Calculations on tetragonal TiZnSb2 (No. 122) (gap: own, wavelength: 589, thickness: 500) with DFT (r2SCAN) yield a calculated optical absorption edge minus bandgap of 0.37 eV, a 589 nm refractive index of 4.48 and an optical anisotropy Δn (589 nm) of 0.099.
Calculations on monoclinic MgP8Te (No. 11) with an independent-particle absorption spectrum (r2SCAN+rVV10, shifted to HSE06's gap) yield a calculated optical absorption edge minus bandgap of 0.01 eV, an optical anisotropy Δn (589 nm) of 0.380 and a 589 nm refractive index of 3.15.
Calculations on β-BiFeO3 (Pnma) (gap: HSE06, wavelength: 496, thickness: 200) with an independent-particle absorption spectrum (r2SCAN+U, shifted to HSE06's gap) yield a calculated optical absorption edge minus bandgap of 0.21 eV, a 496 nm refractive index of 2.85 and an optical anisotropy Δn (496 nm) of 0.042. In experiments on BiFeO3 (R3c), the refractive index is 2.6 (film, at 635 nm, approximate, on quartz, grown at 700 °C, transmission). In experiments on BiFeO3 (R3c), the size of the birefringence is 0.34 (at 550 nm, optically negative, 297 K, retardation measured on an oblique cut).
With an independent-particle absorption spectrum (r2SCAN, shifted to HSE06's gap), we obtain for orthorhombic RbInBr2 (No. 62) a calculated optical absorption edge minus bandgap of 0.10 eV and an optical anisotropy Δn (589 nm) of 0.609.